First-principles data

When Ge2CO6 [C222] is calculated with GGA-PBE, the ρ_calc is 3.450 g/cc, the mean nearest-neighbour (NN) spacing is 1.559 Å, the unit-cell edge length a is 5.085 Å, the lattice constant b is 8.631 Å and the lattice parameter c is 5.554 Å.
When IrNiGe2 [Pmn21] is calculated with MS2 (remark: doubtful: it includes the strain energy of another functional's geometry), the E_f is -0.37 eV/atom.
We ran PBE+D3(BJ) on TlInSe3 [R3m] (remark: doubtful) and found that its mean density of states in a window of roughly ±0.2 eV centred on EF is 0.199 states/eV per atom.
We ran GGA-PBE on δ-molybdenum mononitride [P63mc] (biaxially strained by +1% in the (0001) plane) (remark: doubtful: the average over energy may be far from the value at the Fermi level itself, and can even change the other way) and found that its mean density of states in a window of roughly ±0.4 eV centred on EF is 0.399 states/eV per atom.
We ran MACE-MPA-0 (machine-learned potential) on Zn4SSe2Te [Pmm2] and found that its bulk elastic modulus is 53 GPa.
We ran PBE+D3(BJ) on beta-quartz silicon(IV) oxide (+2% biaxial strain parallel to (0001), zero out-of-plane strain) and found that its E_strained − E_unstrained is 8.773 meV atom⁻¹ and its mean in-plane stress (negative in compression) is 5.027 GPa.
When h-BN [P63/mmc] (+0.8% uniaxial strain along [1-100]) is calculated with rev-vdW-DF2, the volume is 9.0 Å^3/atom. Experiment gives unstrained BN (P63/mmc) a volume of 9.04 Å³/atom (diffraction).
When Ni3PdSi4 [Pm] (+3.6% strain applied along the [001] axis) is calculated with r2SCAN meta-GGA, the unit-cell edge length a is 5.267 Å, the lattice constant b is 3.260 Å, the lattice parameter c is 5.962 Å, the ρ_calc is 6.406 g/cc, the mean nearest-neighbour (NN) spacing is 2.314 Å and the shortest bond length from Ni to its first coordination sphere is 2.248 Å.
We ran HSE06@PBE on Al2LuLaO6 [Pmma] and found that its theoretical direct band gap is 6.141 eV.
When CdMgTe2 [I-42d] is calculated with HSE06@PBE, the theoretical energy gap is 2.34 eV.
We ran DFT-LDA on a 2D slab of CdSeMoO6 (biaxial in-plane strain ε = +1.5%) and found that its E_strained − E_unstrained is 2.903 meV atom⁻¹ and its mean normal membrane stress (tension positive) is 2.008 N/m.
When Co16Ti6Si7 [Fm-3m] is calculated with GGA-PBE, the total magnetic moment per atom is 0.00 μB/atom.